Calculated properties

Q: What does PBE+D3(BJ) give for Ga1 In3 S1 Se3 (No. 156) (biaxially strained by +0.5% in the (0001) plane)?
A: The lattice constant a is 3.947 Å, the lattice constant c is 16.25 Å, the density is 5.176 g/cm³, the mean distance to the nearest neighbour is 2.591 Å, the shortest distance from In to its first shell of neighbours is 2.550 Å and the longest distance from In to its first shell of neighbours is 2.787 Å.

Q: What does DFT (PBEsol) give for Au1 Cd1 Cu1 La1 (No. 216) (at a pressure of 2 GPa)?
A: The lattice constant a is 6.906 Å, the density is 10.32 g/cm³, the mean distance to the nearest neighbour is 2.990 Å, the shortest distance from Cd to its first shell of neighbours is 2.990 Å, the longest distance from Cd to its first shell of neighbours is 2.990 Å and the change in volume is -2.219 %.

Q: What does DFT-LDA give for As1 B2 Ga1 N2 (No. 8) (biaxially strained by +2.4% in the (001) plane)?
A: The lattice constant a is 10.01 Å, the lattice constant b is 3.092 Å, the lattice constant c is 4.337 Å, the density is 5.305 g/cm³, the mean distance to the nearest neighbour is 1.725 Å and the shortest distance from N to its first shell of neighbours is 1.565 Å.

Q: What does DFT (PBEsol) give for Al1 Bi1 O6 Sc2 (No. 146) (+1% uniaxial deformation along [0001])?
A: The lattice constant a is 5.324 Å, the lattice constant c is 14.46 Å, the density is 5.920 g/cm³, the mean distance to the nearest neighbour is 2.002 Å, the shortest distance from Al to its first shell of neighbours is 1.935 Å and the longest distance from Al to its first shell of neighbours is 1.980 Å.

Q: What does DFT (PBEsol) give for ordered Cd0.5Zn0.5S (No. 156) (+2% uniaxial deformation along [0001])?
A: The lattice constant a is 3.908 Å, the lattice constant c is 19.95 Å, the density is 4.567 g/cm³, the mean distance to the nearest neighbour is 2.392 Å, the shortest distance from Zn to its first shell of neighbours is 2.329 Å and the longest distance from Zn to its first shell of neighbours is 2.378 Å.

Q: What does DFT (PBEsol) give for WC-type molybdenum monophosphide?
A: The lattice constant a is 3.206 Å, the lattice constant c is 3.170 Å, the density is 7.470 g/cm³, the mean distance to the nearest neighbour is 2.437 Å and the shortest distance from Mo to another atom is 2.437 Å.
Experiment gives it a = 3.223, c = 3.191 Å (WC type) and a density of 7.5 g/cm³.

Q: What does DFT (r2SCAN) give for Mo2Ru3 (P-3m1) (at 5 GPa)?
A: The lattice constant a is 2.716 Å, the lattice constant c is 22.33 Å, the density is 11.53 g/cm³, the mean distance to the nearest neighbour is 2.660 Å, the shortest distance from Mo to its first shell of neighbours is 2.685 Å and the longest distance from Mo to its first shell of neighbours is 2.923 Å.

Task: estimate the DFT (PBEsol) result for As1 Ba1 Fe2 P1 (No. 107).
Answer: lattice constant a 3.839 Å, lattice constant c 12.32 Å, density 6.489 g/cm³ and mean distance to the nearest neighbour 2.431 Å

Task: estimate the DFT (PBEsol) result for Ba2TiSnO6 (P4/mmm).
Answer: lattice constant a 4.067 Å, lattice constant c 8.098 Å, density 6.659 g/cm³, mean distance to the nearest neighbour 2.166 Å, shortest distance from Sn to its first shell of neighbours 2.034 Å and longest distance from Sn to its first shell of neighbours 2.102 Å

Q: What does DFT (r2SCAN) give for As1 Ga2 In2 Sb3 (No. 44) (at a pressure of 0.5 GPa)?
A: The lattice constant a is 5.481 Å, the lattice constant b is 5.511 Å, the lattice constant c is 13.97 Å, the density is 6.371 g/cm³, the mean distance to the nearest neighbour is 2.713 Å and the mean distance from the Ga site to its 6 nearest neighbours is 2.985 Å.

Q: What does DFT (r2SCAN) give for In1 O6 Sr2 Ta1 (No. 87)?
A: The lattice constant a is 5.716 Å, the lattice constant c is 8.264 Å, the density is 6.973 g/cm³ and the mean distance to the nearest neighbour is 2.126 Å.
In the lab, it shows a = 5.778, c = 8.193 Å (diffraction).

Q: What does DFT (PBEsol) give for Co1 Ge1 Na2 O4 (No. 31) (biaxially strained by -1% in the (100) plane)?
A: The lattice constant a is 6.408 Å, the lattice constant b is 6.147 Å, the lattice constant c is 5.300 Å, the density is 3.842 g/cm³, the mean distance to the nearest neighbour is 1.905 Å and the shortest distance from Ge to its first shell of neighbours is 1.760 Å.

Q: What does DFT (PBE) give for lithium iodate (LiIO3) (No. 173) (biaxially strained by +1% in the (0001) plane)?
A: The lattice constant a is 5.578 Å, the lattice constant c is 5.276 Å, the density is 4.249 g/cm³, the mean distance to the nearest neighbour is 1.887 Å, the shortest distance from I to its first shell of neighbours is 1.835 Å and the longest distance from I to its first shell of neighbours is 1.835 Å.
Experiment gives unstrained LiIO3 (P63) a density of 4.487 g/cm³ (298 K). Experiment gives unstrained LiIO3 (α, P63) a = 5.482, c = 5.171 Å (298 K).

Q: What does DFT (PBEsol) give for CdZnAl4O8 (F-43m)?
A: The lattice constant a is 8.256 Å, the density is 4.884 g/cm³ and the mean distance to the nearest neighbour is 1.940 Å.

Q: What does DFT (PBE) give for ZnGeN2 (R3m)?
A: The lattice constant a is 3.224 Å, the lattice constant c is 15.97 Å, the density is 5.753 g/cm³, the mean distance to the nearest neighbour is 1.892 Å, the shortest distance from Zn to its first shell of neighbours is 1.984 Å and the longest distance from Zn to its first shell of neighbours is 2.120 Å.

Task: estimate the DFT (PBEsol) result for Ni2 Pd3 Pt1 Si3 (No. 38) (+2% uniaxial deformation along [001]).
Answer: lattice constant a 3.481 Å, lattice constant b 10.54 Å, lattice constant c 6.398 Å, density 10.13 g/cm³, mean distance to the nearest neighbour 2.359 Å and shortest distance from Pt to its first shell of neighbours 2.380 Å

Task: estimate the PBE+D3(BJ) result for Mo1 S2 Se6 W3 (No. 6).
Answer: lattice constant a 5.621 Å, lattice constant b 3.249 Å, lattice constant c 12.65 Å, density 8.518 g/cm³, mean distance to the nearest neighbour 2.468 Å and β of the conventional cell 90.01 °

Q: What does DFT (PBEsol) give for ordered Ga0.75Al0.25N (No. 215) (+0.5% uniaxial deformation along [111])?
A: The lattice constant a is 4.471 Å, the density is 5.428 g/cm³, the mean distance to the nearest neighbour is 1.916 Å, the shortest distance from Ga to its first shell of neighbours is 1.948 Å, the longest distance from Ga to its first shell of neighbours is 1.952 Å and the mean transverse strain is -0.086 %.

Q: What does DFT-LDA give for CrSb (P63/mmc) (at 7.5 GPa)?
A: The lattice constant a is 3.813 Å, the lattice constant c is 5.529 Å, the density is 8.291 g/cm³ and the mean distance to the nearest neighbour is 2.599 Å.
As measured, CrSb (NiAs type, P63/mmc) at ambient pressure has a = 4.115, c = 5.493 Å (298 K). As measured, CrSb (hexagonal, P63/mmc) at ambient pressure has a density of 7.11 g/cm³ (298 K).

Task: estimate the DFT (r2SCAN) result for Cu5In4Sn (Cm).
Answer: lattice constant a 18.25 Å, lattice constant b 3.072 Å, lattice constant c 6.420 Å, density 8.268 g/cm³, mean distance to the nearest neighbour 2.623 Å and β of the conventional cell 91.20 °

Q: What does DFT (PBE) give for As1 Ga1 Sn2 Y2 (No. 38)?
A: The lattice constant a is 6.168 Å, the lattice constant b is 4.415 Å, the lattice constant c is 10.67 Å, the density is 6.402 g/cm³ and the mean distance to the nearest neighbour is 2.978 Å.

Q: What does DFT (PBE) give for manganous sulfide (MnS) (No. 166) (+0.8% uniaxial deformation along [0001])?
A: The lattice constant a is 3.634 Å, the lattice constant c is 8.891 Å, the density is 4.263 g/cm³, the mean distance to the nearest neighbour is 2.568 Å, the shortest distance from Mn to its first shell of neighbours is 2.568 Å and the longest distance from Mn to its first shell of neighbours is 2.568 Å.
When unstrained MnS (Fm-3m) is measured, the density is 3990 kg/m³ (298 K).

Task: estimate the DFT (PBE) result for Pb2AlNbO6 (P4/mmm) (+3% uniaxial strain along [110]).
Answer: lattice constant a 4.035 Å, lattice constant c 7.822 Å, density 8.223 g/cm³, mean distance to the nearest neighbour 2.112 Å, shortest distance from Al to its first shell of neighbours 1.928 Å and longest distance from Al to its first shell of neighbours 2.018 Å

Q: What does DFT (PBE) give for a sheet of bismuth sulphide (Bi2S3)?
A: The lattice constant a is 4.052 Å, the mean distance to the nearest neighbour is 2.797 Å and the height between the outermost atoms is 6.638 Å.